## AgIn5Se8 (F-43m)
r2SCAN results
theoretical band gap: 0.00 eV
measured: AgIn5Se8 (P-42m): band gap 1.1 eV (polycrystal, UV-vis absorption edge)

## GdLaO$_{3}$ (P3m1), ε$_{biax}$ = +2% in the (0001) plane
PBE results
lattice constant a: 3.923 Å
lattice constant c: 5.932 Å
density: 7.229 g/cm³
mean distance to the nearest neighbour: 2.367 Å
shortest distance from La to its first shell of neighbours: 2.388 Å
longest distance from La to its first shell of neighbours: 2.647 Å

## Sc$_{2}$NBr$_{3}$ (Ibam), P = 3 GPa
WC results
mean electron mass: 1.56 m_e

## NaCl-type AgCl, ε$_{biax}$ = +2% in the (001) plane
PBE+D3(BJ) results
static permittivity: 13.6
measured: unstrained AgCl (cerargyrite, Fm-3m): static permittivity 12.3

## Ni$_{2}$PtFe (Pmmm), ε$_{biax}$ = +0.8% in the (001) plane
MACE-MPA-0 (machine-learned potential) results
energy relative to the unstrained cell: 1.694 meV/atom
mean in-plane stress, positive in tension: 2.697 GPa

## Hf3TiO8 (Amm2), on the lattice of Hf3ZrO8
PBEsol results
lowest optical phonon at the zone centre (negative if imaginary): -167.3 cm⁻¹
mean electronic relative permittivity: 5.870

## tetragonal RuSrO$_{3}$ (I4/mcm), ε$_{biax}$ = -0.75% in the (001) plane
PBEsol results
theoretical band gap: 0.00 eV
measured: unstrained RuSrO3 (phase not stated): band gap 0 eV (metallic, no gap)

## PtSnS$_{4}$ (P$\bar{3}$m1)
LDA results
mean electron mass: 0.39 m_e

## Cu3InAlO6 (R3m)
SevenNet-l3i5 (machine-learned potential) results
energy of formation: -1.23 eV/atom

## AlCuPt (P3m1)
EAM (force field) results
remark: doubtful: it relaxed to a cell whose proportions differ from the given one's by over 8%
shear modulus (Hill average): 45.98 GPa
Young's modulus (Hill average): 125.0 GPa
elastic constant C11: 236.2 GPa
elastic constant C12: 129.9 GPa
elastic constant C13: 96.95 GPa
elastic constant C33: 215.2 GPa

## GeSe$_{2}$, 2D form
AM05 results
theoretical band gap: 0.00 eV

## MAX-phase GaMo$_{2}$C, ε$_{biax}$ = -1.2% in the (0001) plane
LDA (VWN) results
density of states within about 0.2 eV of the Fermi level: 0.570 states/eV per atom

## WNbS$_{4}$, 2D form
PBEsol results
work function: 5.96 eV

## Cs2Au2Br5I (Fmm2)
PET-MAD-S 1.6 (machine-learned potential) results
lowest optical phonon at the zone centre (negative if imaginary): 14.24 cm⁻¹

## ZrS2, sheet, +4.8% uniaxial strain in its plane, at right angles to a shortest lattice vector
revPBE results
theoretical smallest direct gap: 1.422 eV

## ordered Sn$_{0.375}$Si$_{0.625}$ (Cm)
LDA results
remark: doubtful: it includes the strain energy of another functional's geometry
energy of formation: 0.11 eV/atom